Formula  Symmetry  Case  Functional  Remark  Result  observed
ordered GaP0.5Sb0.25As0.25  Cm  +1.2% biaxial strain parallel to (001)  GFN1-xTB (tight binding)  -  energy relative to the unstrained cell 2.280 meV/atom; mean in-plane stress, positive in tension 1.234 GPa  -
TaNbC2  P-6m2  -  LDA  -  energy of formation -0.43 eV per atom  -
PbSb2O6-type SrSb2O6  P-31m  -  r2SCAN  -  static permittivity 8.7  -
zirconium silver carbide (Zr2AgC)  P6_3/mmc  +0.5% biaxial strain parallel to (0001)  PBEsol  -  strain normal to the (0001) plane -0.385 %  -
ordered HfSe0.75S1.25  -  nanosheet  revTPSS  -  ionization potential 5.91 eV  -
NbSi7C8  P3m1  -  PET-OMAD-S (machine-learned potential)  without LO-TO splitting  top optical phonon 888 cm⁻¹  -
TlSe-type TlInS2  -  -  PBEsol  -  volume 24.8 Å³ per atom  TlInS2 (P63/mmc): volume 23.43 Å³/atom (diffraction)
L10 NiCu  P4/mmm  +4.5% biaxial strain in the (100) plane, other dimensions held  EAM (force field)  -  energy relative to the unstrained cell 48.22 meV/atom; mean in-plane stress, positive in tension 13.56 GPa  -
intermetallic TiIrCoNi  Pmmm  -  SevenNet-l3i5 (machine-learned potential)  -  energy of formation -0.48 eV per atom  -
intermetallic CuRhAl  P3m1  -  RPBE  -  calculated band gap 0.00 eV  -
In6AlP3Sb4  R3m  -  PET-OMat-S (machine-learned potential)  -  bulk modulus 44 GPa  -
Cd2HgZnTe4  P3m1  P3m1 order with 30% unlike pairs  Stillinger-Weber (force field)  -  elastic Debye temperature 178.0 K  -
Zr2TiSiO8  Cmm2  -  PBE  doubtful  mean electron mass 1.71 electron masses  -
magnesium copper phosphide (MgCuP)  Pnma  +1% biaxial strain parallel to (100)  PBEsol  without LO-TO splitting  top optical phonon 332 cm⁻¹  -
SnGeSi2O8  Pmmm  +2.4% uniaxial strain along [010]  rSCAN  -  hole mass (harmonic mean over directions) 1.476 m_e; energy relative to the unstrained cell 7.643 meV/atom; uniaxial stress, positive in tension 11.08 GPa  -
InSi2SbO8  I-4m2  -  PBEsol  -  density 5.411 g/cm³; mean distance to the nearest neighbour 1.717 Å; lattice constant a 6.544 Å; lattice constant c 6.030 Å; mean distance from the Sb site to its 8 nearest neighbours 2.136 Å  -
Sn5Ge5Si2  Cm  +5.4% shear strain between [100] and [010]  PET-OMat-S (machine-learned potential)  -  energy relative to the unstrained cell 9.531 meV/atom; shear stress 2.006 GPa  -
AgInOSe  P3m1  -  MACE-MPA-0 (machine-learned potential)  -  volume 21.4 Å³ per atom  -
Si8CGe7  Amm2  -  TPSS  -  density of states within about 0.4 eV of the Fermi level 0.061 states/eV per atom  -
Hf2SiN4  I-42d  -  PBEsol  -  hole mass (harmonic mean over directions) 0.982 m_e  -
cubic Ag2O  -  +1.6% biaxial strain parallel to (110)  r2SCAN  -  energy relative to the unstrained cell 0.015 meV/atom; mean in-plane stress, positive in tension 0.055 GPa  -
ordered NiGe0.125Si0.875  Pm  -1% biaxial strain parallel to (100)  MACE-MPA-0 (machine-learned potential)  -  volume 12.2 Å³ per atom  -
Cu2AuAg  Pmm2  +1% biaxial strain in the (001) plane, other dimensions held  PBEsol  -  mean distance to the nearest neighbour 2.708 Å; shortest distance from Ag to its first shell of neighbours 2.719 Å; longest distance from Ag to its first shell of neighbours 2.783 Å  -
ordered Mg0.2Hg0.2Zn0.6S  R3m  -  LDA  -  calculated band gap 1.07 eV  -
VBiO2F2  C2/c  -  PBE+U  -  energy of formation -2.54 eV per atom  -
TiPdAl2  Fm-3m  at 4.5 GPa  r2SCAN  -  density of states within about 0.2 eV of the Fermi level 0.527 states/eV per atom; mean Fermi velocity 4.035 10⁵ m/s; spin polarisation near the Fermi level 56.46 %  -
ordered GeSe0.5Te0.5  -  nanosheet, ε_biax = +6% in plane  HSE06@PBE  -  ionization potential 5.13 eV  -
Zn2GeSiN4  Pc  -  PET-MAD-S 1.6 (machine-learned potential)  -  shear modulus (Hill average) 112.2 GPa; Young's modulus (Hill average) 281.2 GPa  -
molybdenum vanadium telluride (MoVTe4)  P-6m2  -1.5% biaxial strain parallel to (0001)  PBEsol  doubtful  density of states within about 0.2 eV of the Fermi level 0.267 states/eV per atom; spin polarisation near the Fermi level -15.25 %  -
Sc2AlN3  P-3m1  +0.8% uniaxial strain along [0001]  PBEsol0  -  calculated smallest direct gap 3.709 eV  -
24R-SiC  -  uniaxially strained by -0.75% along [0001]  PET-MAD-S 1.6 (machine-learned potential)  -  volume 10.3 Å³ per atom  unstrained SiC (24-layer polytype, R3m): volume 10.37 Å³/atom (diffraction)
ordered Hf0.25Ti0.75O2  P2  uniaxially strained by +2% along [001]  PBEsol  -  lattice constant a 4.596 Å; lattice constant b 5.533 Å; lattice constant c 5.060 Å; density 5.810 g/cm³; mean distance to the nearest neighbour 1.897 Å; shortest distance from O to its first shell of neighbours 1.864 Å  -